formula & space group & system & theory & remark & result & observed \\
\hline
manganese aluminum(110) & P4/mmm & 7.7 Å thick film & DFT-LDA & doubtful: it includes the strain energy of another functional's geometry & surface energy per unit area 2.31 J/m^2 & - \\
B2 nickel monoaluminide & Pm-3m & point defect Ga_Al, x_Ga = 12.5% & GGA-PBEsol & - & electronic density of states near the Fermi level (within about 0.4 eV) 0.452 states/eV per atom & - \\
chromium iron oxide (CrFeO3) & R-3 & - & r2SCAN meta-GGA & - & unit-cell edge length a 5.007 Å; unit cell dimension c 13.59 Å & - \\
monoclinic AlGaO3(001) & - & 11.0 Å thick film & HSE06@PBE & - & calculated direct gap E_g,dir 3.495 eV & AlGaO3 (alloy, R-3c): band gap 6.45 eV (film, XPS energy-loss onset) \\
VSnS2Se2 & - & sheet & PW91 & - & net spin moment 0.15 μ_B/atom & - \\
ordered Hf0.5Ti0.5Si2(001) & C2/m & 21.7 Å thick film & r2SCAN meta-GGA & - & electronic density of states near the Fermi level (within about 0.2 eV) 0.201 states/eV per atom & - \\
MgPbSeTe(11-20) & R3m & 6.4 Å thick film & HSE06@PBE & - & calculated direct gap E_g,dir 1.267 eV & - \\
zinc-blende AlP & F-43m & (110) surface, 9.7 Å film & PBE+D3 & - & valence band maximum below the vacuum level 5.72 eV & - \\
zirconium tin sulfide (ZrSnS4) & P2/m & - & HSE06 hybrid DFT & - & calculated band gap 0.49 eV & - \\
zinc blende gallium(III) phosphide & F-43m & neutral point defect Ga_P, 32-site supercell & r2SCAN+D3(BJ) & doubtful: the moment doesn't fit the electron count, so bands are partly filled on this k-mesh & total magnetic moment per cell 0.889 μ_B; largest local magnetic moment (spin contribution) 0.122 μ_B & - \\
molybdenum tetraboride & Immm & - & DFT-LDA & doubtful: it includes the strain energy of another functional's geometry & formation enthalpy -0.20 eV per atom & - \\
intermetallic NaAuPb(110) & Fmmm & 7.3 Å thick film & optB88-vdW & doubtful: it includes the strain energy of another functional's geometry & surface energy per unit area 0.45 J/m^2 & - \\